| crystal | symmetry | system | functional | remark | result | measured |
|---|---|---|---|---|---|---|
| Cu₂NI | C2 | (100)-oriented surface, 7.0 Å thick film | PBEsol | - | surface energy 0.4 J/m² | - |
| NbYO₄ | P2/c | - | SCAN | doubtful: it includes the strain energy of another functional's geometry | formation energy -3.4 eV per atom | - |
| ZrMo2N3 | Cmc21 | (010) surface, 22.5 Å film | BLYP | doubtful: it includes the strain energy of another functional's geometry | surface energy 1.4 J/m² | - |
| PdZrTe₄ | C2/m | - | PBEsol | - | volume 26 Å³ per atom | - |
| MoTiSi₂ | P2₁/m | (010)-oriented surface, 4.0 Å thick film | LDA | - | surface energy 2.2 J/m² | - |
| Mo₃TaS₆Se₂ | Pm | - | PBE+D3(BJ) | doubtful: the average over energy may be far from the value at the Fermi level itself, and can even change the other way | density of states within about 0.4 eV of the Fermi level 0.256 states/eV per atom | - |
| MgF₂ | P3₁21 | - | r2SCAN | - | lattice constant a 5.865 Å; lattice constant c 6.471 Å | - |
| Cu3Zr2Zn | P-3m1 | - | AM05 | - | density of states within about 0.4 eV of the Fermi level 0.639 states/eV per atom | - |
| MoSi₂ | - | (001) slab, approximately 8 Å thick, with As on the outermost Si sites | LDA | - | density of states within about 0.2 eV of the Fermi level 0.693 states/eV per atom | - |
| KLi4NbO5 | P-1 | - | PBE | doubtful: it includes the strain energy of another functional's geometry | formation energy -2.2 eV per atom | - |
| Al3P2As | Pmn21 | (100) surface, 3.9 Å film | r2SCAN+D3(BJ) | - | ionization potential 6.2 eV | - |
| alpha-Co | P6₃/mmc | (0001)-oriented surface, 5.9 Å thick film | PBEsol | - | density of states within about 0.2 eV of the Fermi level 1.171 states/eV per atom; spin polarisation near the Fermi level -74.32 %; largest spin moment on one atom 1.737 μB | - |
| gamma-CuI | - | (110)-oriented surface, 6.3 Å thick film | PBEsol | - | electron affinity 4.0 eV | CuI (F-43m): electron affinity = 3 eV |
| ordered Cd₀.₅Mg₀.₅O | P3m1 | neutral Mg antisite on the Cd site, 36 atoms per supercell | LDA | - | calculated widest gap near the Fermi level 0.877 eV; calculated gap between filled and empty levels 0.877 eV | - |
| WP | I4₁md | S dopant on a P site, 1 out of 18 | PBE | - | density of states within about 0.4 eV of the Fermi level 0.508 states/eV per atom | - |
| NbTaO₅ | Pmn2₁ | P dopant on an O site (next to 2 Nb and 1 Ta), 1 out of 20 | PBE | - | substitution energy 6.3 eV | - |
| Sb4SeTe5 | Cm | sheet, 1 layer | PBE0@PBE | doubtful | ionization potential 5.5 eV | - |
| ordered HfS₀.₄Se₁.₆ | P3m1 | Sb dopant on a Se site (site 2 of 8), Sb doping level: 12.5% | LDA (VWN) | doubtful | net spin moment of the cell 0.000 μB; largest spin moment on one atom 0.000 μB | - |
| KI | Fm-3m | (001) surface, 18.0 Å film | PBE | - | mean distance to the nearest neighbour 3.568 Å; distance between the film's outermost nuclei 14.46 Å; shortest distance between two atoms 3.530 Å | - |
| V₂NbAs | Ama2 | - | r2SCAN | - | volume 14 Å³ per atom | - |
| ordered HfS₁.₅Se₀.₅ | P3m1 | neutral S self-interstitial, relative to the pure elements, supercell of 24 atoms | PBE+D3(BJ) | - | formation energy 1.2 eV | - |
| rock-salt PbTe | Fm-3m | P dopant on a Te site, 1 out of 16 | PBEsol | - | lattice constant a 6.395 Å; mean distance from the doped site to its 6 nearest neighbours 2.960 Å; change in volume per atom -2.295 % | - |
| Li₃Cl₂I | I4/mmm | (100)-oriented surface, 9.7 Å thick film | PBEsol | doubtful: the cell's symmetry or starting geometry may have kept it from a lower structure | electron affinity 1.9 eV | - |
| PdAu | - | (001) film, about 12 Å thick ({111} on the underlying cubic axes), with Pt for the outermost Pd | r2SCAN | - | density of states within about 0.2 eV of the Fermi level 0.739 states/eV per atom | - |
| MgCaGe | F-43m | - | SevenNet-l3i5 (machine-learned potential) | - | volume 26 Å³ per atom | - |
| CrNaF₄ | P2/m | - | PBEsol | - | lattice constant a 5.012 Å; lattice constant b 3.053 Å; lattice constant c 5.016 Å; density 3.271 g/cm³; mean distance to the nearest neighbour 1.950 Å; mean distance from Na to its 6 nearest neighbours 2.275 Å | - |
| VTi₂Hf₂N₅ | I4mm | C dopant on a N site (next to 4 Hf and 2 Ti), C doping level: 10% | PBEsol | - | density of states within about 0.4 eV of the Fermi level 0.504 states/eV per atom | - |
| ordered Sn₀.₃Ge₀.₇ | Cm | neutral Ge vacancy (site 2 of 7), 30 atoms per supercell | PBEsol | - | density of states within about 0.4 eV of the Fermi level 0.250 states/eV per atom | - |
| Co2FeSi | Fm-3m | - | LDA | - | largest spin moment on one atom 2.943 μB | ordered moment = 2.6 μB (L2_1 full Heusler, for Fe, 300 K, XMCD at L2) |
| CrMoO₅S | Pm | isolated sheet, thickness 1 layer | PBE | doubtful | electron affinity 6.5 eV | - |
| Nb | - | (110) slab, thickness ≈ 9 Å | PBE | - | lattice constant a 3.307 Å; lattice constant b 4.676 Å; mean distance to the nearest neighbour 2.766 Å; height between the outermost atoms 6.811 Å | - |
| NiCoSi₄ | C2/m | (100)-oriented surface, 6.2 Å thick film | PBEsol | - | mean distance to the nearest neighbour 2.270 Å; distance between the film's outermost nuclei 4.414 Å; shortest distance between two atoms 2.247 Å | - |